First-principles data

Zr<sub>3</sub>Nb<sub>3</sub>Sn<sub>2</sub>Pb in P-62m, No. 189 was studied in DFT (r2SCAN), where its volume per atom equals 21.5 Å3/atom.
Within hybrid DFT (HSE06), Ca<sub>2</sub>CdAsSb in Cmc2<sub>1</sub>, No. 36 is found to have a volume per atom of 28.1 Å3/atom.
MgScNi in P-62m was studied in DFT (r2SCAN), where its volume per atom equals 17.5 Å3/atom.
Within hybrid DFT (HSE06), B<sub>2</sub>CS in I-42d, No. 122 is found to have a volume per atom of 8.7 Å3/atom.
Within DFT-PBEsol, ZrNiSi in Imm2, No. 44 is found to have a volume per atom of 14.7 Å3/atom.
Within MACE-MPA-0+D3(BJ) (machine-learned potential), TaS2H in R3m is found to have a volume per atom of 14.9 Å3/atom.
Hf<sub>2</sub>VN<sub>2</sub> in C2/m, No. 12 was studied in SevenNet-0 (machine-learned potential), where its volume per atom equals 12.7 Å3/atom.
Within BEEF-vdW, Ir<sub>3</sub>RhCo<sub>4</sub>Al<sub>8</sub> in P4/mmm, No. 123 is found to have a volume per atom of 12.8 Å3/atom.
In experiments on Pb (Fm-3m), the volume is 30.33 Å³/atom (diffraction). Pb in I4<sub>1</sub>/amd, No. 141 was studied in DFT-PBEsol, where its volume per atom equals 31.2 Å3/atom.
KNa<sub>4</sub>I<sub>5</sub> in Immm, No. 71 was studied in PET-OMat-S (machine-learned potential), where its volume per atom equals 37.2 Å3/atom.
Within DFT-PBEsol, Al<sub>4</sub>HfZr<sub>2</sub>C<sub>6</sub> in R-3m, No. 166 is found to have a volume per atom of 11.9 Å3/atom.
Within SevenNet-l3i5+D3(BJ) (machine-learned potential), Ta<sub>3</sub>NbO<sub>6</sub> in P-1, No. 2 is found to have a volume per atom of 13.7 Å3/atom.
Within r2SCAN+D3(BJ), TiNbAl<sub>3</sub>Pt<sub>3</sub> in Pmm2, No. 25 is found to have a volume per atom of 15.2 Å3/atom.
Cd2Zn8Se7STe2 in C2 was studied in DFT (r2SCAN), where its volume per atom equals 24.6 Å3/atom.
Within r2SCAN+SOC, Li<sub>2</sub>TlCl<sub>3</sub> in Immm, No. 71 is found to have a volume per atom of 22.4 Å3/atom.
Within DFT-PBEsol, Pb<sub>3</sub>CdSeTe<sub>3</sub> in Amm2, No. 38 is found to have a volume per atom of 30.7 Å3/atom.